Simulation summary

r2SCAN predicts that HfTiZr2O2 in Pm (Pm order with 62% unlike pairs) has a mean atomic volume of 14.9 Å³ per atom.

rev-vdW-DF2 predicts that WSe2 (tungsten diselenide) in P-3m1, #164 (at a pressure of 8 GPa) has a mean atomic volume of 18.4 Å³ per atom. Measurements on WSe2 (P63/mmc) at ambient pressure find a volume of 20.26 Å³/atom (diffraction).

SevenNet-l3i5 (machine-learned potential) gives NbGeC2 in P3m1, #156 a mean atomic volume of 13.4 Å³ per atom.

PET-OMat-S (machine-learned potential) gives Mn2Li5Ga in Pbam a mean atomic volume of 16.2 Å³ per atom.

LDA predicts that CaIrInSn in Cmc21 (at 2 GPa) has a mean atomic volume of 20.8 Å³ per atom.

r2SCAN+rVV10 gives Sr2Ti2Bi2OF2 in I4/mmm, #139 a mean atomic volume of 20.0 Å³ per atom.

r2SCAN predicts that rocksaline MgWN2 (biaxially strained by +2% in the (0001) plane) has a mean atomic volume of 10.0 Å³ per atom.

r2SCAN predicts that V4Mo3Ir2 in P-3m1 (at 8 GPa) has a mean atomic volume of 13.8 Å³ per atom.

PBEsol gives Ga8P4As3Sb in P3m1 a mean atomic volume of 22.0 Å³ per atom.

HSE06 predicts that UGa in P-6m2, #187 (remark: doubtful) has a mean atomic volume of 19.3 Å³ per atom. As measured, UGa (Cmcm) has a volume of 21.03 Å³/atom (diffraction).

r2SCAN gives Fe2CoPtNi2 in P4mm, #99 a mean atomic volume of 12.0 Å³ per atom.

rVV10 gives C5H4N2O2 in P2_1/m, #11 a mean atomic volume of 9.6 Å³ per atom. Experimentally, C5H4N2O2 (P21/m) has a volume of 10.17 Å³/atom (293 K, diffraction).

GFN1-xTB (tight binding) gives ordered Hf0.5Ti2.5C2 in P3m1, #156 (at a pressure of 12 GPa) a mean atomic volume of 11.9 Å³ per atom.

r2SCAN predicts that Fe8Al in I4/mmm (remark: doubtful) has a mean atomic volume of 11.9 Å³ per atom.

PBEsol predicts that rock-salt ZrN in Fm-3m has a mean atomic volume of 11.8 Å³ per atom. In the lab, it shows a volume of 11.99 Å³/atom (diffraction).

SevenNet-0 (machine-learned potential) predicts that HfFeSb in P6_3mc, #186 has a mean atomic volume of 18.2 Å³ per atom.